Computed values

- tetragonal Ag$_6$InSn (No. 123): DFT-r2SCAN lattice parameter along the a axis 5.905 Å, c-axis length 4.271 Å, density ρ 9.820 g/cc, ⟨d$_{NN}$⟩ 2.941 Å, minimum distance from Ag to its nearest neighbors 2.929 Å, longest Ag–neighbour distance in the first coordination sphere 2.998 Å
- monoclinic LiNiO$_2$ (lithium nickel dioxide) (No. 12), (100) biaxial strain, ε = +1.5%: DFT-PBEsol (remark: doubtful) lattice parameter along the a axis 5.091 Å, ⟨d$_{NN}$⟩ 1.947 Å, minimum distance from Ni to its nearest neighbors 1.898 Å, longest Ni–neighbour distance in the first coordination sphere 2.093 Å, strain along the (100) plane normal -1.044 %
- monoclinic Ga$_3$PAs$_2$ (No. 8): DFT-PBE lattice parameter along the a axis 6.935 Å, unit-cell edge length b 12.01 Å, c-axis length 6.936 Å, density ρ 4.755 g/cc, ⟨d$_{NN}$⟩ 2.426 Å, conventional unit cell angle β 109.4 degrees
- titanium(IV) oxide(B), (100) biaxial strain, ε = -0.75%: DFT-PBEsol lattice parameter along the a axis 12.25 Å, unit-cell edge length b 3.706 Å, c-axis length 6.488 Å, density ρ 3.759 g/cc, ⟨d$_{NN}$⟩ 1.847 Å, minimum distance from Ti to its nearest neighbors 1.764 Å; vs expt.: TiO2 (C2/m): a = 12.179, b = 3.741, c = 6.525 Å (powder, diffraction, on the paper's own axes); unstrained TiO2 (TiO2(B), monoclinic, C2/m): density = 3.73 g/cm³
- orthorhombic HfWO$_5$ (No. 31), (010) biaxial strain, ε = -0.5%: DFT (LDA) lattice parameter along the a axis 3.793 Å, unit-cell edge length b 3.881 Å, c-axis length 13.06 Å, density ρ 7.642 g/cc, ⟨d$_{NN}$⟩ 1.882 Å, minimum distance from W to its nearest neighbors 1.777 Å
- SnMoSe4 (P-6m2), -2% biaxial strain in the (0001) plane: rev-vdW-DF2 lattice parameter along the a axis 3.451 Å, c-axis length 13.09 Å, density ρ 6.522 g/cc, ⟨d$_{NN}$⟩ 2.648 Å, minimum distance from Sn to its nearest neighbors 2.723 Å, longest Sn–neighbour distance in the first coordination sphere 2.723 Å
- ordered MoS$_{0.25}$Se$_{0.25}$Te$_{1.5}$ (Pm), uniaxial [010] strain of +1.5%: rev-vdW-DF2 lattice parameter along the a axis 5.957 Å, unit-cell edge length b 3.509 Å, c-axis length 13.82 Å, density ρ 7.245 g/cc, ⟨d$_{NN}$⟩ 2.606 Å, minimum distance from S to its nearest neighbors 2.413 Å
- orthorhombic Mg$_3$Cu$_5$ (No. 21): DFT-PBEsol lattice parameter along the a axis 5.281 Å, unit-cell edge length b 7.896 Å, c-axis length 5.324 Å, density ρ 5.843 g/cc, ⟨d$_{NN}$⟩ 2.612 Å, minimum distance from Mg to its nearest neighbors 2.583 Å
- rhombohedral Co$_2$Ni$_3$Si$_{10}$ (No. 166), +0.5% uniaxial deformation along [0001]: DFT-PBEsol lattice parameter along the a axis 3.770 Å, c-axis length 46.53 Å, density ρ 5.000 g/cc, ⟨d$_{NN}$⟩ 2.292 Å, minimum distance from Ni to its nearest neighbors 2.305 Å, longest Ni–neighbour distance in the first coordination sphere 2.381 Å
- trigonal GeMo$_3$C$_3$Sn (No. 156), under an applied pressure of 5 GPa: DFT-PBE lattice parameter along the a axis 3.462 Å, c-axis length 11.68 Å, density ρ 7.059 g/cc, ⟨d$_{NN}$⟩ 2.082 Å, minimum distance from C to its nearest neighbors 1.953 Å, longest C–neighbour distance in the first coordination sphere 2.203 Å
- orthorhombic Sb$_2$WO$_6$ (No. 41): DFT (LDA) lattice parameter along the a axis 5.290 Å, unit-cell edge length b 16.57 Å, c-axis length 5.368 Å, density ρ 7.388 g/cc, ⟨d$_{NN}$⟩ 1.925 Å; vs expt.: Sb2WO6 (tungstibite, P21212): density = 6.9 g/cm³ (single crystal)
- rhombohedral Mg$_3$Zn$_4$O$_7$ (No. 160): DFT-PBE lattice parameter along the a axis 3.268 Å, c-axis length 55.93 Å, density ρ 4.300 g/cc, ⟨d$_{NN}$⟩ 1.997 Å, minimum distance from Zn to its nearest neighbors 2.002 Å, longest Zn–neighbour distance in the first coordination sphere 2.009 Å